DFT results

Calculations on CdZnSnO4 (#26) (at p = 4 GPa) with GGA-PBE yield a lattice constant a of 3.160 Å, a lattice parameter b of 5.361 Å, a c of 9.962 Å, a volumetric mass density of 7.093 g cm⁻³, a mean distance to the closest neighbouring atom of 2.083 Å and a shortest Cd nearest-neighbour distance of 2.189 Å.

With r²SCAN, we obtain for CoPdNiSi6 (#44) (+1.6% uniaxial deformation along [010]) a lattice constant a of 3.804 Å, a lattice parameter b of 5.674 Å, a c of 11.41 Å, a volumetric mass density of 5.293 g cm⁻³, a mean distance to the closest neighbouring atom of 2.329 Å and a shortest Ni nearest-neighbour distance of 2.332 Å.

With GGA-PBE, we obtain for TaV2MoCN3 (#156) (+2.4% (0001) biaxial strain) a lattice constant a of 2.917 Å, a c of 10.98 Å, a volumetric mass density of 8.878 g cm⁻³, a mean distance to the closest neighbouring atom of 2.145 Å, a shortest Mo nearest-neighbour distance of 2.187 Å and a longest Mo bond length in the first coordination shell of 2.219 Å.

With GGA-PBEsol, we obtain for Ni4GeSi3 (R3) a lattice constant a of 6.360 Å, a c of 7.897 Å, a volumetric mass density of 7.053 g cm⁻³, a mean distance to the closest neighbouring atom of 2.360 Å, a shortest Si nearest-neighbour distance of 2.341 Å and a longest Si bond length in the first coordination shell of 2.824 Å.

Calculations on a sheet of Nb2SnMoS8 (+0.8% uniaxial strain along a shortest lattice vector) with GGA-PBE yield a lattice constant a of 6.969 Å, a lattice parameter b of 11.52 Å, a mean distance to the closest neighbouring atom of 2.463 Å, a geometric thickness (center to center of the outermost atoms) of 3.181 Å, a shortest Mo nearest-neighbour distance of 2.421 Å and a longest Mo bond length in the first coordination shell of 2.474 Å.

Calculations on SnGe2N4 (#6) (-2.25% uniaxial deformation along [100]) with GGA-PBE yield a lattice constant a of 8.083 Å, a lattice parameter b of 3.231 Å, a c of 8.348 Å, a volumetric mass density of 5.486 g cm⁻³, a mean distance to the closest neighbouring atom of 1.892 Å and a shortest Sn nearest-neighbour distance of 1.991 Å.

Calculations on Ca2Mn3O5 (#65) with PBE+U yield a lattice constant a of 4.089 Å, a lattice parameter b of 20.26 Å and a c of 3.270 Å.

Calculations on AuGaSe2 (#156) (at p = 3 GPa) with GGA-PBE yield a lattice constant a of 4.190 Å, a volumetric mass density of 6.986 g cm⁻³, a mean distance to the closest neighbouring atom of 2.474 Å, a shortest Au nearest-neighbour distance of 2.489 Å, a longest Au bond length in the first coordination shell of 2.489 Å and a relative change in volume ΔV/V0 of -5.920 %.

Calculations on WTi3Si4 (#6) (+0.5% uniaxial deformation along [100]) with GGA-PBEsol yield a lattice constant a of 4.947 Å, a lattice parameter b of 3.650 Å, a c of 6.333 Å, a volumetric mass density of 6.385 g cm⁻³, a mean distance to the closest neighbouring atom of 2.460 Å and a shortest Si nearest-neighbour distance of 2.388 Å.

With GGA-PBE, we obtain for HfZr3N4 (P4/mmm) (-1.2% biaxial strain in the (001) plane) a lattice constant a of 3.202 Å, a c of 9.207 Å, a volumetric mass density of 8.940 g cm⁻³, a mean distance to the closest neighbouring atom of 2.264 Å, a shortest Hf nearest-neighbour distance of 2.264 Å and a longest Hf bond length in the first coordination shell of 2.270 Å.

With GGA-PBEsol, we obtain for Hf2ZrTiN4 (#10) a lattice constant a of 5.446 Å, a lattice parameter b of 3.151 Å, a c of 5.451 Å, a volumetric mass density of 10.40 g cm⁻³, a mean distance to the closest neighbouring atom of 2.213 Å and a ∠(a, c) of the conventional cell of 109.5 degrees.

With GGA-PBEsol, we obtain for NaLaTi2O6 (#123) (-2.4% uniaxial deformation along [010]) a lattice constant a of 3.822 Å, a c of 7.857 Å, a volumetric mass density of 5.119 g cm⁻³, a mean distance to the closest neighbouring atom of 2.069 Å, a shortest La nearest-neighbour distance of 2.642 Å and a longest La bond length in the first coordination shell of 2.745 Å.

Calculations on SnGe (#194) with GGA-PBEsol yield a lattice constant a of 3.863 Å, a c of 7.230 Å, a volumetric mass density of 6.801 g cm⁻³ and a mean distance to the closest neighbouring atom of 2.871 Å.

With PBE+D3(BJ), we obtain for WMoS2Se2 (#187) (+2.4% (0001) biaxial strain) a lattice constant a of 3.291 Å, a c of 12.32 Å, a volumetric mass density of 7.214 g cm⁻³, a mean distance to the closest neighbouring atom of 2.485 Å, a shortest Se nearest-neighbour distance of 2.536 Å and a longest Se bond length in the first coordination shell of 2.536 Å.

With GGA-PBE, we obtain for TiMoCS (#187) a lattice constant a of 3.213 Å, a c of 11.36 Å, a volumetric mass density of 6.144 g cm⁻³ and a mean distance to the closest neighbouring atom of 2.246 Å.

Calculations on Fe4PtNi3 (C2/m) with GGA-PBE yield a lattice constant a of 8.165 Å, a lattice parameter b of 3.625 Å, a c of 7.239 Å, a volumetric mass density of 10.28 g cm⁻³, a mean distance to the closest neighbouring atom of 2.508 Å and a ∠(a, c) of the conventional cell of 116.3 degrees.

Calculations on Y2ScInN4 (Cm) (-2.25% uniaxial strain along [100]) with GGA-PBE yield a lattice constant a of 10.90 Å, a lattice parameter b of 3.390 Å, a c of 5.875 Å, a volumetric mass density of 6.096 g cm⁻³, a mean distance to the closest neighbouring atom of 2.310 Å and a shortest Sc nearest-neighbour distance of 2.236 Å.

With r²SCAN, we obtain for MoAl (#65) (+4.5% uniaxial deformation along [100]) a lattice constant a of 3.427 Å, a lattice parameter b of 4.255 Å, a c of 4.194 Å, a volumetric mass density of 6.675 g cm⁻³, a mean distance to the closest neighbouring atom of 2.708 Å and a shortest Al nearest-neighbour distance of 2.708 Å.

With GGA-PBE, we obtain for Nb2MoCo9 (#186) a lattice constant a of 4.703 Å and a c of 15.40 Å.

Calculations on LaAgO2 (#194) (at p = 5 GPa) with GGA-PBE yield a lattice constant a of 3.764 Å, a c of 12.22 Å, a volumetric mass density of 6.174 g cm⁻³, a mean distance to the closest neighbouring atom of 2.119 Å, a shortest La nearest-neighbour distance of 2.406 Å and a longest La bond length in the first coordination shell of 2.406 Å.

When Y2CdSe4 (Fd-3m) is measured, a = 11.66 Å (experimental value from ICSD). Calculations on Y2CdSe4 (Fd-3m) with LDA yield a lattice constant a of 11.48 Å, a volumetric mass density of 5.324 g cm⁻³, a mean distance to the closest neighbouring atom of 2.660 Å, a shortest Y nearest-neighbour distance of 2.804 Å and a longest Y bond length in the first coordination shell of 2.804 Å.

Experimentally, unstrained BN (hexagonal, P63/mmc) has a = 2.51, c = 6.69 Å (293 K) and a density of 2.25 g/cm³ (theoretical). Calculations on h-BN (P63/mmc) (-1.5% uniaxial strain along [0001]) with rev-vdW-DF2 yield a lattice constant a of 2.510 Å, a c of 6.449 Å, a volumetric mass density of 2.342 g cm⁻³, a mean distance to the closest neighbouring atom of 1.449 Å, a shortest N nearest-neighbour distance of 1.449 Å and a longest N bond length in the first coordination shell of 1.449 Å.

Calculations on ScInAlN3 (#44) (+2.4% uniaxial deformation along [001]) with GGA-PBEsol yield a lattice constant a of 3.099 Å, a lattice parameter b of 4.424 Å, a c of 9.526 Å, a volumetric mass density of 5.817 g cm⁻³, a mean distance to the closest neighbouring atom of 2.135 Å and a shortest Sc nearest-neighbour distance of 2.154 Å.

Calculations on Li4Ti2SiGeO10 (#115) (+2.4% (001) biaxial strain) with GGA-PBEsol yield a lattice constant a of 6.674 Å, a c of 4.239 Å, a volumetric mass density of 3.379 g cm⁻³, a mean distance to the closest neighbouring atom of 1.781 Å, a shortest Li nearest-neighbour distance of 2.040 Å and a longest Li bond length in the first coordination shell of 2.056 Å.

In experiments on MoO2 (P42/mnm), a = 4.847, c = 2.814 Å (diffraction). In experiments on MoO2 (P21/c), the density is 6470 kg/m³ (298 K). Calculations on rutile MoO2 with GGA-PBEsol yield a lattice constant a of 4.616 Å, a c of 3.159 Å, a volumetric mass density of 6.313 g cm⁻³ and a mean distance to the closest neighbouring atom of 1.990 Å.

When NaInO2 (R-3m) is measured, a = 3.235, c = 16.35 Å (CsCl2I type). Calculations on NaInO2 (#166) with GGA-PBE yield a lattice constant a of 3.280 Å, a c of 16.62 Å, a volumetric mass density of 5.463 g cm⁻³, a mean distance to the closest neighbouring atom of 2.291 Å, a shortest Na nearest-neighbour distance of 2.473 Å and a longest Na bond length in the first coordination shell of 2.473 Å.

Experimentally, unstrained NbP (non-centrosymmetric tetragonal, I41md) has a = 3.335, c = 11.379 Å (300 K, powder XRD). Experimentally, unstrained NbP (tetragonal, I41md) has a density of 6.5 g/cm³ (298 K). Calculations on NbP (#109) (-1.5% uniaxial deformation along [001]) with GGA-PBE yield a lattice constant a of 3.356 Å, a c of 11.27 Å, a volumetric mass density of 6.481 g cm⁻³, a mean distance to the closest neighbouring atom of 2.533 Å, a shortest Nb nearest-neighbour distance of 2.533 Å and a longest Nb bond length in the first coordination shell of 2.546 Å.

With GGA-PBE, we obtain for MgFeO2 (#166) a lattice constant a of 2.988 Å, a c of 15.18 Å, a volumetric mass density of 4.758 g cm⁻³, a mean distance to the closest neighbouring atom of 2.119 Å, a shortest Mg nearest-neighbour distance of 2.099 Å and a longest Mg bond length in the first coordination shell of 2.099 Å.

With PBE+U, we obtain for Co4TiSiO8 (P1) a lattice constant a of 5.899 Å, a lattice parameter b of 5.899 Å and a c of 10.24 Å.

Calculations on ZrPCl (#115) (at p = 0.5 GPa) with GGA-PBEsol yield a lattice constant a of 4.429 Å, a c of 6.333 Å, a volumetric mass density of 4.215 g cm⁻³, a mean distance to the closest neighbouring atom of 2.608 Å, a shortest Cl nearest-neighbour distance of 2.593 Å and a longest Cl bond length in the first coordination shell of 3.223 Å.

When unstrained HfS2 (1T, P-3m1) is measured, a = 3.63, c = 5.854 Å. When unstrained HfS2 (hexagonal, P-3m1) is measured, the density is 6.03 g/cm³ (theoretical density). With PBE+D3(BJ), we obtain for 1T-HfS2 (-1% uniaxial deformation along [1-100]) a lattice constant a of 3.573 Å, a c of 5.764 Å, a volumetric mass density of 6.284 g cm⁻³, a mean distance to the closest neighbouring atom of 2.528 Å, a shortest Hf nearest-neighbour distance of 2.528 Å and a longest Hf bond length in the first coordination shell of 2.535 Å.

Experiment gives GdScO3 (orthorhombic perovskite, Pnma) a = 5.481, c = 7.929 Å (Pbnm setting, on the paper's own axes). Experiment gives unstrained GdScO3 (perovskite, Pnma) a density of 6.638 g/cm³ (from unit-cell volume). With GGA-PBE, we obtain for perovskite GdScO3 (+3% uniaxial deformation along [100]) a lattice constant a of 5.957 Å, a lattice parameter b of 7.933 Å, a c of 5.475 Å, a volumetric mass density of 6.423 g cm⁻³, a mean distance to the closest neighbouring atom of 2.145 Å and a shortest Sc nearest-neighbour distance of 2.113 Å.